Simulation summary

According to r²SCAN, KH [#160] has a crystallographic density Dx of 1.480 g/cm^3, a mean distance to the closest neighbouring atom of 2.814 Å, a lattice parameter along the a axis of 3.902 Å, a cell parameter along the c axis of 20.48 Å and an average distance from the K site to its 6 nearest neighbors of 2.826 Å. Experimentally, KH (B1, Fm-3m) has a density of 1.47 g/cm³.
At the r²SCAN level, Y2Zn6Mg [#164] shows a crystallographic density Dx of 5.867 g/cm^3, a mean distance to the closest neighbouring atom of 2.700 Å, a lattice parameter along the a axis of 5.788 Å, a cell parameter along the c axis of 5.798 Å and an average distance from the Mg site to its 6 nearest neighbors of 2.714 Å.
At the r²SCAN level, Ta [#229] (+1% strain applied along the [001] axis) shows a crystallographic density Dx of 16.61 g/cm^3, a mean distance to the closest neighbouring atom of 2.864 Å, a shortest Ta–neighbor distance in the first coordination shell of 2.864 Å, a largest Ta–ligand distance in the first coordination shell of 2.864 Å and an average Poisson strain of -0.394 %. When unstrained Ta (cubic, Im-3m) is measured, the density is 16.6 g/cm³.
According to r²SCAN, HfPb2 [P4/nmm] has a crystallographic density Dx of 12.60 g/cm^3, a mean distance to the closest neighbouring atom of 3.063 Å, a lattice parameter along the a axis of 4.268 Å, a cell parameter along the c axis of 8.579 Å and a d_avg (Pb site to first-shell neighbours) of 3.110 Å.
According to r²SCAN, ZrNiSi [#62] has a crystallographic density Dx of 6.634 g/cm^3, a mean distance to the closest neighbouring atom of 2.470 Å, a lattice parameter along the a axis of 6.468 Å, a lattice parameter b of 3.801 Å, a cell parameter along the c axis of 7.250 Å and an average distance from the Ni site to its 4 nearest neighbors of 2.401 Å. Experiment gives ZrNiSi (Pnma) a = 6.47, b = 3.815, c = 7.263 Å (quoted from experiment, on the paper's own axes).
At the r²SCAN level, Ge5SSe2Te2 [R-3m] shows a crystallographic density Dx of 5.743 g/cm^3, a mean distance to the closest neighbouring atom of 2.841 Å, a lattice parameter along the a axis of 4.050 Å, a cell parameter along the c axis of 49.36 Å and an average distance from the Ge site to its 6 nearest neighbors of 2.861 Å.
At the r²SCAN level, TiVIr2O8 [#71] shows a crystallographic density Dx of 8.121 g/cm^3, a mean distance to the closest neighbouring atom of 1.945 Å, a lattice parameter along the a axis of 6.094 Å, a lattice parameter b of 6.398 Å, a cell parameter along the c axis of 6.411 Å and an average distance from the Ti site to its 6 nearest neighbors of 1.967 Å.
At the r²SCAN level, BaPtCdSn2 [#44] shows a crystallographic density Dx of 8.434 g/cm^3, a mean distance to the closest neighbouring atom of 2.855 Å, a lattice parameter along the a axis of 4.765 Å, a lattice parameter b of 4.877 Å, a cell parameter along the c axis of 11.56 Å and an average distance from the Cd site to its 2 nearest neighbors of 2.763 Å.
At the r²SCAN level, Zn5Se2Te3 [I-4m2] shows a crystallographic density Dx of 5.511 g/cm^3, a mean distance to the closest neighbouring atom of 2.558 Å, a lattice parameter along the a axis of 4.210 Å, a cell parameter along the c axis of 29.50 Å and an average distance from the Zn site to its 4 nearest neighbors of 2.572 Å.
According to r²SCAN, La6Sb2AsTe3 [#12] has a crystallographic density Dx of 6.292 g/cm^3, a mean distance to the closest neighbouring atom of 3.183 Å, a lattice parameter along the a axis of 14.44 Å, a lattice parameter b of 6.468 Å, a cell parameter along the c axis of 9.136 Å and a β angle of the conventional unit cell of 108.4 degrees.
At the rVV10 level, ZnWSe4 [#15] shows a crystallographic density Dx of 6.031 g/cm^3, a mean distance to the closest neighbouring atom of 2.452 Å, a lattice parameter along the a axis of 7.906 Å, a lattice parameter b of 17.44 Å, a cell parameter along the c axis of 5.878 Å and a β angle of the conventional unit cell of 129.8 degrees.
At the PBEsol level, Er2BiS2 [I4/mmm] shows a crystallographic density Dx of 7.667 g/cm^3, a mean distance to the closest neighbouring atom of 2.842 Å and an average distance from the S site to its 4 nearest neighbors of 2.620 Å.
According to r²SCAN, LiZnP [#129] has a crystallographic density Dx of 3.593 g/cm^3, a mean distance to the closest neighbouring atom of 2.485 Å, a lattice parameter along the a axis of 3.897 Å, a cell parameter along the c axis of 6.286 Å and an average distance from the Li site to its 13 nearest neighbors of 3.000 Å.
At the PBEsol level, ErAuCu4 [#216] ((001)-plane biaxial strain: -2.4%) shows a crystallographic density Dx of 12.23 g/cm^3, a mean distance to the closest neighbouring atom of 2.542 Å, a shortest Cu–neighbor distance in the first coordination shell of 2.389 Å, a largest Cu–ligand distance in the first coordination shell of 2.484 Å and a relative change in the (001) interplanar spacing of 2.645 %.
According to r²SCAN, Ni4In5Sn3 [#215] has a crystallographic density Dx of 8.258 g/cm^3, a mean distance to the closest neighbouring atom of 2.659 Å, a lattice parameter along the a axis of 6.165 Å and a mean nearest-neighbour (NN) distance of tin for a coordination number of 4 of 2.659 Å.
At the PBEsol level, AgNiP [#187] shows a crystallographic density Dx of 7.693 g/cm^3, a mean distance to the closest neighbouring atom of 2.371 Å, a lattice parameter along the a axis of 3.749 Å, a cell parameter along the c axis of 3.503 Å and an average distance from the Ag site to its 12 nearest neighbors of 2.784 Å.
According to HSE06, KAuC2 [#131] has a crystallographic density Dx of 4.140 g/cm^3, a mean distance to the closest neighbouring atom of 1.932 Å, a lattice parameter along the a axis of 5.163 Å, a cell parameter along the c axis of 7.826 Å and an average distance from the Au site to its 2 nearest neighbors of 1.965 Å.
At the r²SCAN level, Ga5AlP3N3 [#156] shows a crystallographic density Dx of 4.527 g/cm^3, a mean distance to the closest neighbouring atom of 2.086 Å, a lattice parameter along the a axis of 3.523 Å, a cell parameter along the c axis of 17.42 Å and an average distance from the N site to its 4 nearest neighbors of 2.068 Å.
At the r²SCAN level, RuRhPt2 [P4/mmm] shows a crystallographic density Dx of 17.04 g/cm^3, a mean distance to the closest neighbouring atom of 2.733 Å, a lattice parameter along the a axis of 3.865 Å, a cell parameter along the c axis of 3.874 Å and an average distance from the Pt site to its 8 nearest neighbors of 2.735 Å.
At the r²SCAN level, Mg2ScZn [#99] shows a crystallographic density Dx of 3.238 g/cm^3, a mean distance to the closest neighbouring atom of 2.922 Å, a lattice parameter along the a axis of 3.166 Å, a cell parameter along the c axis of 8.132 Å and an average distance from the Zn site to its 8 nearest neighbors of 2.844 Å.
At the r²SCAN level, NbZrTa2Si2 [Fmm2] shows a crystallographic density Dx of 9.927 g/cm^3, a mean distance to the closest neighbouring atom of 2.636 Å, a lattice parameter along the a axis of 5.123 Å, a lattice parameter b of 8.948 Å, a cell parameter along the c axis of 8.790 Å and an average distance from the Nb site to its 15 nearest neighbors of 3.063 Å.
At the HSE06 level, MgBi2F8 [C2/m] shows a crystallographic density Dx of 6.155 g/cm^3, a mean distance to the closest neighbouring atom of 2.056 Å, a lattice parameter along the a axis of 9.828 Å, a lattice parameter b of 7.257 Å, a cell parameter along the c axis of 4.805 Å and a β angle of the conventional unit cell of 110.7 degrees.
According to r²SCAN, VWAuPt [Pmmm] has a crystallographic density Dx of 17.20 g/cm^3, a mean distance to the closest neighbouring atom of 2.696 Å, a lattice parameter along the a axis of 3.775 Å, a lattice parameter b of 3.850 Å, a cell parameter along the c axis of 4.163 Å and an average distance from the Au site to its 12 nearest neighbors of 2.780 Å.
At the PBEsol level, PbRuF6 [#148] shows a crystallographic density Dx of 5.314 g/cm^3, a mean distance to the closest neighbouring atom of 1.988 Å, a lattice parameter along the a axis of 5.483 Å, a cell parameter along the c axis of 15.21 Å and an average distance from the Ru site to its 6 nearest neighbors of 1.922 Å.
At the PBEsol level, RbSnInBr4Cl2 [C2] shows a crystallographic density Dx of 3.592 g/cm^3, a mean distance to the closest neighbouring atom of 2.714 Å, a lattice parameter along the a axis of 7.118 Å, a lattice parameter b of 12.75 Å, a cell parameter along the c axis of 7.235 Å and a β angle of the conventional unit cell of 92.75 degrees.
According to HSE06, GaSc3N4 [C2/m] has a crystallographic density Dx of 4.985 g/cm^3, a mean distance to the closest neighbouring atom of 2.189 Å, a lattice parameter along the a axis of 10.33 Å, a lattice parameter b of 3.129 Å, a cell parameter along the c axis of 5.442 Å and a β angle of the conventional unit cell of 99.20 degrees.
At the r²SCAN level, perovskite-type RbTaO3 shows a crystallographic density Dx of 7.962 g/cm^3, a mean distance to the closest neighbouring atom of 2.183 Å, a lattice parameter along the a axis of 4.033 Å and an average distance from the Rb site to its 12 nearest neighbors of 2.851 Å. In experiments on RbTaO3 (Pm-3m), a = 4.041 Å (300 K, synchrotron powder XRD).
According to r²SCAN, TiTaAgAl [#47] has a crystallographic density Dx of 9.094 g/cm^3, a mean distance to the closest neighbouring atom of 2.810 Å, a lattice parameter along the a axis of 3.792 Å, a lattice parameter b of 4.148 Å, a cell parameter along the c axis of 4.223 Å and an average distance from the Ag site to its 14 nearest neighbors of 3.001 Å.
According to PBEsol, YInSe2 [#38] has a crystallographic density Dx of 6.440 g/cm^3, a mean distance to the closest neighbouring atom of 2.783 Å, a lattice parameter along the a axis of 4.237 Å, a lattice parameter b of 3.986 Å, a cell parameter along the c axis of 11.04 Å and an average distance from the Y site to its 9 nearest neighbors of 3.047 Å.
According to rVV10, Hf2SnSTe5 [#8] has a crystallographic density Dx of 6.719 g/cm^3, a mean distance to the closest neighbouring atom of 2.786 Å, a lattice parameter along the a axis of 7.234 Å, a lattice parameter b of 12.16 Å, a cell parameter along the c axis of 6.438 Å and a β angle of the conventional unit cell of 90.77 degrees.
At the r²SCAN level, ordered CdSe0.6Te0.4 [#12] shows a crystallographic density Dx of 6.969 g/cm^3, a mean distance to the closest neighbouring atom of 2.825 Å, a lattice parameter along the a axis of 13.81 Å, a lattice parameter b of 4.110 Å, a cell parameter along the c axis of 10.17 Å and a β angle of the conventional unit cell of 119.5 degrees.
According to r²SCAN, Zr2RuSi2 [#71] has a crystallographic density Dx of 6.747 g/cm^3, a mean distance to the closest neighbouring atom of 2.561 Å, a lattice parameter along the a axis of 3.834 Å, a lattice parameter b of 5.283 Å, a cell parameter along the c axis of 8.255 Å and an average distance from the Ru site to its 4 nearest neighbors of 2.394 Å.